DFT results

ZrTi₃Te₄P₂, nanosheet
functional: GGA-PBEsol
vacuum work function: 5.04 eV

Zr₂CuSe₄ (Fd3̄m, cubic), -0.5% (110) biaxial strain
functional: PET-OMAD-S (machine-learned potential)
V/N: 22.3 A^3/atom

AuBr, nanosheet, +2% in-plane biaxial strain
functional: PBE0@PBE
ionization energy: 6.42 eV

TaW2 (I4/mmm)
functional: DFT-LDA
formation energy per atom: -0.12 eV atom⁻¹

CaCd₂P₂ (P3̄m1, trigonal)
functional: HSE06@PBE
theoretical E_gap: 1.69 eV
experiment: band gap 1.58 eV (powder, photoluminescence)

CaSrTi₂O₆ (Pmm2, orthorhombic), uniaxial strain ∥ [100]: +1.5%
functional: PBE+U
theoretical E_gap: 2.47 eV

GaAlNAs (P3m1)
functional: GGA-PBEsol
remark: doubtful
near-Fermi-level density of states (DOS, window half-width ≈ 0.2 eV): 0.144 states/eV per atom
average Fermi velocity: 4.380 10⁵ m/s

SnGe2Te3 (P-3m1), +4.5% uniaxial strain along [11-20]
functional: GGA-PBEsol
avg. transverse strain ε_T: -1.141 %

Sc2GaN3 (P-3m1)
functional: GGA-PBE
theoretical E_gap: 0.79 eV

NbMoSSe₃ (P3m1, trigonal)
functional: optB88-vdW
near-Fermi-level density of states (DOS, window half-width ≈ 0.4 eV): 0.440 states/eV per atom

stumpflite (PtSb)
functional: GGA-PBE
formation energy per atom: -0.41 eV atom⁻¹
experiment: formation enthalpy -105 kJ/mol, or -0.545 eV/atom (298.15 K, direct synthesis calorimetry)

Cd₄Se₃S (Pm3̄m, cubic), +2% (001) biaxial strain, out-of-plane dimension fixed
functional: GGA-PBEsol
strain energy: 8.241 meV per atom
mean biaxial stress (tension positive): 3.087 GPa

Li₂TaNbO₆ (C2, monoclinic), +1% (100) biaxial strain
functional: GGA-PBEsol
m_e*: 2.30 mₑ

beta-Na₃PS₄, +4.5% strain along [111], no Poisson relaxation
functional: r²SCAN
theoretical E_gap: 2.59 eV
experiment: unstrained Na3PS4 (P-421c): band gap 4.05 eV (powder, UV-vis diffuse reflectance)

cubic SrF2 (Fm-3m)
functional: GGA-PBEsol
calculated density: 4.372 g cm⁻³
mean nearest-neighbour distance: 2.493 Å
a: 5.757 Å
average distance from the Sr site to its 8 nearest neighbors: 2.493 Å
experiment: density 4.24 g/cm³ (fluorite), a = 5.8 Å

HfSi₂O₆ (C2, monoclinic)
functional: PET-MAD-S 1.6 (machine-learned potential)
V/N: 15.1 A^3/atom

BaSrHfTiO6 (Pmmm), -3% uniaxial strain along [001], other dimensions held
functional: AM05+U
strain energy: 13.08 meV per atom
tension-positive uniaxial stress: -10.40 GPa

Co₄HfZrSi₄ (C2/m, monoclinic)
functional: SevenNet-0 (machine-learned potential)
bulk modulus: 174 GPa

ferberite (FeWO4) (P2/c), +1.5% shear strain between [100] and [010]
functional: GGA-PBE
net magnetic moment μ: 0.67 Bohr magnetons per atom

HfSnO4 (Cmmm), -1% biaxial strain in the (001) plane
functional: GGA-PBE
V/N: 12.5 A^3/atom

α-MoB₂ (P6/mmm, hexagonal)
functional: GGA-PBEsol
bulk modulus: 321 GPa
experiment: bulk modulus 317 GPa (powder, synchrotron XRD in a diamond anvil cell to 32.1 GPa)

MnCoNi₂ (Pmmm, orthorhombic), +1.5% (010) biaxial strain
functional: GGA-PBEsol
longest Ni bond length in the first coordination shell: 2.569 Å
out-of-plane strain ε_⊥ for the (010) orientation: -1.582 %

W2SeTe3 (P-3m1)
functional: rVV10
formation energy per atom: -0.07 eV atom⁻¹

CoZnO₂ (Cm, monoclinic)
functional: rigid-ion Morse (force field)
V/N: 11.8 A^3/atom

Zr₃Ge₃N₈ (Imm2, orthorhombic)
functional: HSE06@PBE
theoretical minimum direct energy gap: 2.111 eV

Sc₂InN₃ (P3̄m1, trigonal)
functional: GGA-PBEsol
formation energy per atom: -1.54 eV atom⁻¹

TaGe (P6₃/mmc, hexagonal)
functional: MACE-MPA-0 (machine-learned potential)
V/N: 21.8 A^3/atom

SnSi₄CGe₄ (R3m, rhombohedral)
functional: r2SCAN+rVV10
near-Fermi-level density of states (DOS, window half-width ≈ 0.2 eV): 0.094 states/eV per atom

Ga₂Al₃NP₄ (Cm, monoclinic)
functional: HSE06@PBE
theoretical minimum direct energy gap: 1.968 eV

ZrSi₂ (Cmcm, orthorhombic)
functional: GGA-PBE
bulk modulus: 126 GPa

Ga2SeS, sheet
functional: RPBE
m_e*: 0.20 mₑ

InMn₂AlSn₂ (P4mm, tetragonal), AFM stacking of FM (110) layers
functional: GGA-PBE
V/N: 19.8 A^3/atom